Calculated properties

At the r2SCAN meta-GGA level, La1 Ni9 Si2 (space group I4_1/amd) shows a modulus of elasticity in shear of 81 GPa and an elastic modulus of 210 GPa.
At the r2SCAN+rVV10 level, K2Ga4O7 (space group P-31m) shows an electron density-of-states effective mass of 0.32 mₑ, a hole DOS mass of 11.97 mₑ, a smallest vertical gap to the next band up among states near the conduction band edge of 3.16 eV, a minimum directional electron effective mass of 0.31 mₑ, an electron effective mass in the heaviest direction of 0.37 mₑ and a splitting between the spin-up and spin-down conduction band minima of 0.00 eV.
According to r2SCAN+rVV10, Au7 Pd5 (space group C2/m) has a B0 of 180 GPa.
According to r2SCAN meta-GGA, ScNiSi (space group Pnma) has a B0 of 142 GPa.
At the r2SCAN meta-GGA level, RhSn7W8O32 (space group C2) shows a density of 7.37 g cm⁻³, an energy above the convex hull of competing phases of 100 meV/atom and an energy of cohesion of 5.76 eV/atom.
At the r2SCAN+rVV10 level, Ca9Sn3O2 (space group P-3m1) shows a modulus of elasticity in shear of 44 GPa and an elastic modulus of 102 GPa.
According to r2SCAN meta-GGA, B3 V2 (space group Cmcm) has a mean atomic volume of 8 Å^3/atom. Experiment gives B3 V2 (Cmcm) a volume of 8.41 Å³/atom (diffraction).
According to the RPA on formation and cohesion (on r2SCAN's orbitals), Fe1 Lu1 O4 Zn1 (space group R3m) has an atomisation energy per atom within the random phase approximation (RPA) of 5.16 eV/atom.